{"formula": "ordered NaAuSe0.5Te0.5", "sg": "#99", "xc": "DFT (LDA)", "density [g/cm³]": 8.195, "mean distance to the nearest neighbour [Å]": 2.865, "lattice constant a [Å]": 4.280, "lattice constant c [Å]": 7.152, "mean distance from the Au site to its 12 nearest neighbours [Å]": 2.995}
{"formula": "NbInCS", "sg": "#160", "xc": "DFT-r2SCAN", "density [g/cm³]": 5.718, "mean distance to the nearest neighbour [Å]": 2.370, "lattice constant a [Å]": 3.323, "lattice constant c [Å]": 22.95, "mean distance from the In site to its 3 nearest neighbours [Å]": 2.634}
{"formula": "ZrSc2CaO6", "sg": "#155", "xc": "DFT-PBEsol", "density [g/cm³]": 4.332, "mean distance to the nearest neighbour [Å]": 2.029, "lattice constant a [Å]": 5.570, "lattice constant c [Å]": 13.58, "mean distance from the Sc site to its 6 nearest neighbours [Å]": 2.082}
{"formula": "ordered Ca0.5Ba0.5TiO3", "sg": "#123", "xc": "DFT-PBE", "density [g/cm³]": 4.935, "mean distance to the nearest neighbour [Å]": 2.122, "lattice constant a [Å]": 3.963, "lattice constant c [Å]": 7.909, "mean distance from the Ba site to its 12 nearest neighbours [Å]": 2.854}
{"formula": "γ-cuprous iodide", "sg": "#216", "measured": "density = 5.71 g/cm³ (marshite, X-ray density from cell), a = 6.051 Å (marshite, sphalerite type, 299 K, X-ray diffraction)", "xc": "PBE+D3(BJ)", "density [g/cm³]": 5.957, "mean distance to the nearest neighbour [Å]": 2.583, "lattice constant a [Å]": 5.966, "shortest distance from Cu to another atom [Å]": 2.583}
{"formula": "AlGa2YN4", "sg": "#6", "xc": "DFT-PBE", "density [g/cm³]": 4.975, "mean distance to the nearest neighbour [Å]": 1.959, "lattice constant a [Å]": 5.839, "lattice constant b [Å]": 3.337, "lattice constant c [Å]": 10.67, "β of the conventional cell [°]": 90.64}
{"formula": "B2 nickel monosilicide", "measured": "NiSi (B31 (MnP type), Pnma): density = 5.86 g/cm³", "xc": "DFT-PBE", "density [g/cm³]": 6.303, "mean distance to the nearest neighbour [Å]": 2.458, "lattice constant a [Å]": 2.838, "shortest distance from Ni to another atom [Å]": 2.458}
{"formula": "PdNa2C2", "sg": "#164", "measured": "a = 4.464 Å (powder diffraction)", "xc": "DFT (LDA)", "density [g/cm³]": 3.456, "mean distance to the nearest neighbour [Å]": 1.920, "lattice constant a [Å]": 4.349, "lattice constant c [Å]": 5.175, "mean distance from the Na site to its 12 nearest neighbours [Å]": 2.981}
{"formula": "CoPtNi6", "sg": "P4/mmm", "xc": "DFT-PBE", "density [g/cm³]": 10.88, "mean distance to the nearest neighbour [Å]": 2.493, "lattice constant a [Å]": 3.599, "lattice constant c [Å]": 7.140, "mean distance from the Co site to its 12 nearest neighbours [Å]": 2.499}
{"formula": "WSbBr", "sg": "#187", "xc": "PBE+D3(BJ)", "density [g/cm³]": 9.952, "mean distance to the nearest neighbour [Å]": 2.737, "lattice constant a [Å]": 3.197, "lattice constant c [Å]": 14.53, "mean distance from the Sb site to its 3 nearest neighbours [Å]": 2.806}
{"formula": "GaMnS2I", "sg": "#10", "xc": "DFT-r2SCAN", "density [g/cm³]": 4.208, "mean distance to the nearest neighbour [Å]": 2.505, "lattice constant a [Å]": 4.790, "lattice constant b [Å]": 3.572, "lattice constant c [Å]": 7.472, "β of the conventional cell [°]": 103.0}
{"formula": "Ca2AsI", "sg": "#166", "measured": "a = 4.397, c = 22.29 Å (diffraction)", "xc": "DFT-PBEsol", "density [g/cm³]": 3.916, "mean distance to the nearest neighbour [Å]": 3.004, "lattice constant a [Å]": 4.334, "lattice constant c [Å]": 22.05, "mean distance from the Ca site to its 3 nearest neighbours [Å]": 2.887}
{"formula": "SnCSi2O8", "sg": "#5", "xc": "DFT-PBE", "density [g/cm³]": 3.418, "mean distance to the nearest neighbour [Å]": 1.564, "lattice constant a [Å]": 6.577, "lattice constant b [Å]": 6.534, "lattice constant c [Å]": 7.120, "β of the conventional cell [°]": 90.17}
{"formula": "spinel cadmium thiochromite", "sg": "#227", "case": "+0.5% biaxial strain in the (001) plane", "measured": "unstrained CdCr2S4 (spinel, Fd-3m): density = 4.23 g/cm³ (experimental density)", "xc": "DFT-PBE", "density [g/cm³]": 4.161, "mean distance to the nearest neighbour [Å]": 2.436, "shortest distance from Cr to its first shell of neighbours [Å]": 2.422, "longest distance from Cr to its first shell of neighbours [Å]": 2.428, "strain normal to the (001) plane [%]": -0.610}
{"formula": "Pt3NiV2Si2", "sg": "Pm", "xc": "DFT-PBE", "density [g/cm³]": 11.77, "mean distance to the nearest neighbour [Å]": 2.405, "lattice constant a [Å]": 4.933, "lattice constant b [Å]": 4.317, "lattice constant c [Å]": 5.312, "β of the conventional cell [°]": 90.26}
{"formula": "cubic perovskite yttrium monoaluminate", "measured": "YAlO3 (perovskite, Pnma): density = 5.37 g/cm³ (single crystal)", "xc": "DFT-PBE", "density [g/cm³]": 5.317, "mean distance to the nearest neighbour [Å]": 2.010, "lattice constant a [Å]": 3.713, "mean distance from the Y site to its 12 nearest neighbours [Å]": 2.625}
{"formula": "CuCdSSe", "sg": "#25", "xc": "DFT-PBEsol", "density [g/cm³]": 5.418, "mean distance to the nearest neighbour [Å]": 2.346, "lattice constant a [Å]": 3.910, "lattice constant b [Å]": 3.914, "lattice constant c [Å]": 5.747, "mean distance from the Cu site to its 4 nearest neighbours [Å]": 2.317}
{"formula": "ReSeTe", "sg": "P3m1", "xc": "PBE+D3(BJ)", "density [g/cm³]": 10.28, "mean distance to the nearest neighbour [Å]": 2.596, "lattice constant a [Å]": 3.339, "lattice constant c [Å]": 26.29, "mean distance from the Re site to its 6 nearest neighbours [Å]": 2.616}
{"formula": "LuScSi2O7", "sg": "C2/c", "case": "C2 order with 33% unlike pairs", "xc": "DFT-r2SCAN", "density [g/cm³]": 4.841, "mean distance to the nearest neighbour [Å]": 1.721, "lattice constant a [Å]": 10.28, "lattice constant b [Å]": 8.699, "lattice constant c [Å]": 6.657, "β of the conventional cell [°]": 116.6}
{"formula": "SnZrGe2O8", "sg": "Pmm2", "xc": "DFT-PBEsol", "density [g/cm³]": 6.230, "mean distance to the nearest neighbour [Å]": 1.933, "lattice constant a [Å]": 3.214, "lattice constant b [Å]": 3.636, "lattice constant c [Å]": 11.02, "mean distance from the Ge site to its 4 nearest neighbours [Å]": 1.905}
{"formula": "NiPtGe", "sg": "#38", "xc": "DFT-PBE", "density [g/cm³]": 12.78, "mean distance to the nearest neighbour [Å]": 2.413, "lattice constant a [Å]": 3.532, "lattice constant b [Å]": 11.03, "lattice constant c [Å]": 6.532, "mean distance from the Pt site to its first shell of neighbours [Å]": 2.772}
{"formula": "BiLiNF", "sg": "#160", "xc": "PBE+D3(BJ)", "density [g/cm³]": 7.164, "mean distance to the nearest neighbour [Å]": 2.149, "lattice constant a [Å]": 3.347, "lattice constant c [Å]": 17.85, "mean distance from the Bi site to its 3 nearest neighbours [Å]": 2.255}
{"formula": "ZrTe2", "sg": "Cmc21", "measured": "ZrTe2 (P-3m1): density = 6.38 g/cm³", "xc": "PBE+D3(BJ)", "density [g/cm³]": 6.590, "mean distance to the nearest neighbour [Å]": 2.886, "lattice constant a [Å]": 3.876, "lattice constant b [Å]": 6.740, "lattice constant c [Å]": 13.37, "shortest distance from Zr to another atom [Å]": 2.882}
{"formula": "ordered Hf0.25Zr0.75O2", "sg": "#71", "xc": "DFT-PBE", "density [g/cm³]": 6.169, "mean distance to the nearest neighbour [Å]": 2.109, "lattice constant a [Å]": 6.515, "lattice constant b [Å]": 6.920, "lattice constant c [Å]": 6.928, "mean distance from the Zr site to its 6 nearest neighbours [Å]": 2.116}